r²SCAN run on ZrPtSn (No. 189) finished: volume = 19.9 Å³ per atom
HSE run on V6O13 (C2/m) finished: computed band gap = 0.00 eV; vs experiment: V6O13 (phase not stated): band gap 0.12 eV (100 K, insulating phase, approximate, angle-integrated photoemission gap, soft X-ray photoemission)
r2SCAN+rVV10 run on CsLiZnTe2 (No. 119) finished: computed band gap = 2.07 eV
r²SCAN run on ZnAl2GeN4 (No. 121) finished: magnetic moment = 0.00 μB per atom
r²SCAN run on yttrium sesquisulfide (No. 167) finished: shear modulus = 29 GPa, Young's modulus = 76 GPa
r²SCAN run on SrSm3Mn4O12 (Pm) finished: density = 6.94 g/cm³, energy above competing phases = -9 meV/atom, states at Fermi level = 0.10 per eV per atom
r²SCAN run on YSc2S3 (No. 164) finished: density = 4.04 g/cm³, energy above competing phases = 22 meV/atom, states at Fermi level = 0.49 per eV per atom
r²SCAN run on Mn2CoGe(100) surface (No. 119) finished: work function = 4.40 eV
r²SCAN run on LaMnN2 (No. 59) finished: largest atomic moment = 2.95 μB, magnetisation = 0.00 T, lead of parallel spins over the best other order = -182 meV per magnetic atom
r2SCAN+rVV10 run on Rb2Pb(SeO3)2 (R-3m), (01-15) surface finished: ionization energy = 5.38 eV
r²SCAN run on CrCoIr2 (No. 25) finished: computed band gap = 0.00 eV
G0W0 from HSE06 run on ZnMnTi2O6 (No. 146) finished: least direct gap within one spin by G0W0 from HSE06 = 4.11 eV, splitting of the conduction edge between the spins by G0W0 from HSE06 = 0.00 eV, band gap by G0W0 from HSE06 = 4.11 eV, splitting of the valence edge between the spins by G0W0 from HSE06 = 0.00 eV
r2SCAN+rVV10 run on rock-salt lead(II) selenide finished: volume = 29.0 Å³ per atom; vs experiment: volume 28.45 Å³/atom (120 K, diffraction)
r²SCAN run on Hf5ZrN5 (C2/m) finished: shear modulus = 142 GPa, Young's modulus = 358 GPa
r2SCAN+rVV10 run on GeI3 (No. 62) finished: volume = 42.8 Å³ per atom
r²SCAN run on barylite-1O (BaBe2Si2O7) finished: bulk modulus = 93 GPa
HSE06+D3 run on Cu2CdSnTe4 (I-42m) finished: magnetic moment = 0.00 μB per atom
r2SCAN+rVV10 run on bcc selenium(VI) fluoride finished: computed band gap = 5.21 eV
r²SCAN run on Sr2FeN2 (C2/m) finished: largest atomic moment = 2.59 μB, magnetisation = 0.00 T, lead of parallel spins over the best other order = -343.2 meV per magnetic atom
r²SCAN run on Sc6Rh7Al16 (No. 225) finished: volume = 16.0 Å³ per atom
OFR2 run on W7Cr (Im-3m) finished: density = 18.25 g/cm³, states at Fermi level = 0.47 per eV per atom
r²SCAN run on Zr4CuGe (P4/mcc) finished: bulk modulus = 119 GPa
r²SCAN run on ErIrIn (No. 189) finished: volume = 20.8 Å³ per atom
r²SCAN run on Mg2Ir6B(100) surface (No. 225) finished: surface energy = 2.54 J/m²
r²SCAN run on NdFeSi3 (No. 107) (remark: 4f moments left out) finished: magnetic moment = 0.00 μB per atom
r²SCAN run on potassium aurate(III) (No. 47), (001) slab finished: surface energy = 0.49 J/m²
r²SCAN run on WC-type zirconium monotelluride finished: volume = 24.3 Å³ per atom; vs experiment: volume 23.68 Å³/atom (diffraction)
r2SCAN+rVV10 run on CuP4S3Br (No. 2) finished: volume = 23.4 Å³ per atom
r²SCAN run on ScCuSi(210) surface (No. 62) finished: surface energy = 1.50 J/m²
r²SCAN run on dimagnesium silicate (No. 164) finished: magnetic moment = 0.00 μB per atom
r²SCAN run on YTiO3F (C2/m) finished: volume = 13.6 Å³ per atom
HSE run on LaNd3O6 (R-3) finished: volume = 17.5 Å³ per atom